DFT results

| formula | space group | system | method | remark | result | lab value |
|---|---|---|---|---|---|---|
| Ba₂BiI | #166 | - | SCAN+rVV10 | - | hole effective mass m_h* harmonically averaged over directions 0.554 mₑ | - |
| Ba₂C₂Cl | #15 | - | SevenNet-0 (machine-learned potential) | - | formation energy -0.99 eV/atom | - |
| Li₂TaO₃ | #12 | ordered, space group Imm2 | RPA@r²SCAN | - | energy per atom referenced to the C2/m atomic arrangement 15.82 meV/atom | - |
| ScYSe₃ | #11 | - | r²SCAN | - | bulk modulus B 39 GPa | - |
| Ni₂In | #63 | uniaxially strained by -1.5% along [100] | r²SCAN | - | volume per atom 13.5 Å^3/atom | unstrained Ni2In (P63/mmc): volume 13.56 Å³/atom (diffraction) |
| Y₄PdCu₂Zn | #166 | - | GGA-PBEsol | - | lowest optical phonon frequency at Γ (imaginary shown as negative) 61.59 1/cm | - |
| AgGaSTe | #46 | under 4.5 GPa | GGA-PBEsol | doubtful: two programs disagree under PBEsol | volume per atom 20.8 Å^3/atom | - |
| BaSe2Te | P-421m | - | M06-SX | - | theoretical E_g^dir 2.226 eV | - |
| MnMoAs2 | Pmn21 | spins parallel | HSE | - | theoretical E_gap 0.00 eV | - |
| Sn₃Cd₃STe₅ | #8 | - | GGA-PBEsol | - | volume per atom 27.7 Å^3/atom | - |
| RhIn₂ | #140 | - | HSE | - | volume per atom 20.1 Å^3/atom | - |
| Bi₃SbSeTe₅ | #160 | under 1 GPa | HSE06+D3 | - | volume per atom 31.9 Å^3/atom | - |
| PrMo₂Si₂C | #123 | biaxial ε_∥ = -1.5%, (001) plane | WC | - | density of states within about 0.2 eV of the Fermi energy 0.535 states/eV per atom | - |
| Ba4CaTe5 | R-3m | - | PET-OMat-S (machine-learned potential) | without LO-TO splitting | ω_max(Γ) 175 1/cm | - |
| Ru₃NiAl₆ | #38 | - | GGA-PBEsol | - | density of states within about 0.2 eV of the Fermi energy 0.374 states/eV per atom | - |
| AlB2-type chromium diboride | - | biaxial ε_∥ = +1.5%, (0001) plane | PBEsol+SOC | - | density of states within about 0.2 eV of the Fermi energy 0.847 states/eV per atom; maximum spin magnetic moment on a single atom 0.342 μB; largest orbital moment magnitude on any atom 0.015 μB | unstrained CrB2 (hexagonal C32 (AlB2-type), P6/mmm): ordered moment 0.5 μB (single crystal, for Cr, neutron scattering) |